Computed values

HSE03 run on Ir4Ni5 (I4/mmm), (110) surface, 22.0 Å film finished: theoretical Eg = 0.00 eV
WC run on triclinic PdGe3P2 (P1) (remark: doubtful: it includes the strain energy of another functional's geometry) finished: enthalpy of formation = -0.23 eV atom⁻¹
DFT (PBEsol) run on Sr2ZnSb2 (Ibam), Te substituting for Sb, 1 in 12 (remark: doubtful: it relaxed to a cell whose proportions differ from the given one's by over 8%) finished: density of states within about 0.4 eV of the Fermi energy = 0.178 states/eV per atom
HSE06 hybrid DFT run on tetragonal TiRu5Al4(110) (P4/mmm), t_film = 4.2 Å (remark: doubtful: it includes the strain energy of another functional's geometry) finished: surface energy σ = 2.67 J m-2
r2SCAN meta-GGA run on monoclinic ordered Zr0.5Ti0.5Se2 (P2/m), Ru substituting for Ti (Ru_Ti), 1 in every 4 substituted (remark: doubtful: it includes the strain energy of another functional's geometry) finished: energy of substitution = 3.57 eV
r2SCAN meta-GGA run on tetragonal Cs2MgCl4 (I4/mmm) finished: volume = 31.5 Å³/atom; vs measured: Cs2MgCl4 (Pnma): volume 34.72 Å³/atom (diffraction)
DFT (PBEsol) run on monoclinic Nb5V (C2/m) finished: bulk elastic modulus = 182 GPa
PET-OMat-S (machine-learned potential) run on Pt2PdNi4 (R3m) finished: isotropic shear modulus μ (Hill approximation) = 77.88 GPa, modulus of elasticity (Hill average) = 207.3 GPa, C11 = 337.8 GPa, C12 = 155.8 GPa, C13 = 131.0 GPa, C33 = 327.0 GPa
HSE06 hybrid DFT run on triclinic K3ScH4F2 (P-1) finished: average electron effective mass = 1.11 m_e
HISS run on tetragonal CaSc4Zn5(101) (P4/mmm), t_film = 6.6 Å finished: theoretical Eg = 0.00 eV
r2SCAN meta-GGA run on orthorhombic ordered Ta0.25Nb0.75W (Pmmm) finished: enthalpy of formation = -0.05 eV atom⁻¹
DFT-LDA run on triclinic Sc2Mo2C3 (P-1) finished: density of states within about 0.4 eV of the Fermi energy = 0.392 states/eV per atom